DFT results

| formula | space group | case | functional | calculated band gap E_g [eV] | experiment |
|---|---|---|---|---|---|
| MoYN3 | Ama2 | - | HSE | 2.0 | - |
| barium disulfide (BaS2) | C2/c | (010) facet, thickness t = 7.0 Å | HSE06@PBE | 2.2 | BaS2 (C2/c): optical gap 2.7 eV (give or take 0.1, taken as an indirect gap, at room temperature, from a Tauc plot of transmittance, on a polycrystalline film) |
| Rh4Pd | - | (001) film, about 14 Å thick ({110} on the underlying cubic axes), with Pt for the outermost Rh | HSE | 0.0 | - |
| PdZrGe | Pnma | (001) facet, thickness t = 11.5 Å | HSE12+SOC | 0.0 | - |